Computed values

GGA-PBE predicts that Fe (space group I4/mmm) (-3% biaxial strain in the (100) plane) has a magnetization M of 0.00 Bohr magnetons per atom. In the lab, Fe (bct, I4/mmm) shows a saturation moment per atom of 2.2 μB (40 K, 0.8 nm film on MgO(001), Au capped, polarised neutron reflection). GGA-PBEsol predicts that V₂Nb₂Ta₂C₅N (space group Pm, #6) (+2% isotropic strain within the (001) plane) has an atomic volume of 11.0 A^3/atom. HSE06@PBE gives CdHgI4 (space group P-4m2) (-1.5% biaxial strain in the (001) plane) a calculated minimum direct band gap of 2.406 eV. PBE+D3(BJ) predicts that Ag₂Mg₃Se₄ (space group P4̄3m, #215) has a CBM effective mass of 0.10 m_0. LDA predicts that AlMg₁₄Sb (space group P6̄m2, #187) (-3.6% isotropic strain within the (101̄0) plane) has an electronic density of states near the Fermi level (within about 0.4 eV) of 0.377 states/eV per atom. MACE-MPA-0 (machine-learned potential) gives Ta6PtAl (space group Pm-3) an atomic volume of 17.1 A^3/atom. GGA-PBEsol gives Al2PAs (space group Pmn21) (remark: doubtful) a CBM effective mass of 0.31 m_0. HSE06@PBE gives In₂O₃ (space group C2/m, #12) a calculated minimum direct band gap of 2.498 eV. Measurements on In2O3 (cubic bixbyite, Ia-3) find a band gap of 2.7 eV (single crystal, photoemission). GGA-PBEsol predicts that AlGaInN₃ (space group P3m1, #156) has an atomic volume of 12.4 A^3/atom. rev-vdW-DF2 predicts that CdPbTe₂ (space group P6̄m2, #187) (under 4.5 GPa pressure) has an a of 4.034 Å, a theoretical density of 7.175 g/cm3, an avg. NN distance rNN of 2.815 Å, a shortest center-to-vertex distance in the Te coordination polyhedron of 2.760 Å, a largest Te–ligand distance in the first coordination shell of 2.980 Å and a (V − V0)/V0 of -20.26 %. LDA gives Fe₄SrKAs₄ (space group C2/m, #12) (uniaxial [001] strain of +0.5%) a calculated band gap Eg of 0.00 eV. PET-OMat-S (machine-learned potential) gives PtTi₂ZrSi₄ (space group Pm, #6) an E_f of -0.64 eV atom⁻¹. GGA-PBEsol gives Ni₁₂FeMn₃ (space group P4/mmm, #123) (biaxially strained by +4.5% in the (001) plane, cell otherwise fixed) an electronic density of states near the Fermi level (within about 0.4 eV) of 0.964 states/eV per atom, a spin polarization near the Fermi level of -8.21 % and a maximum spin magnetic moment on a single atom of 3.196 μB. PET-OMat-S (machine-learned potential) gives Ru₄GeP (space group P4mm, #99) an elastic modulus C44 of 58.15 GPa, a VRH Poisson's ratio of 0.330, a polycrystalline longitudinal elastic wave velocity vl of 5.878 km s⁻¹, a polycrystalline transverse sound velocity of 2.962 km s⁻¹ and a Debye temperature ΘD from the average sound velocity of 407.3 K. LDA gives MgCdTe2 (space group R-3m) (remark: doubtful) an electronic density of states near the Fermi level (within about 0.2 eV) of 0.248 states/eV per atom. HSE06 gives a 2D form of GaIn₃Te₄ a calculated band gap Eg of 1.91 eV.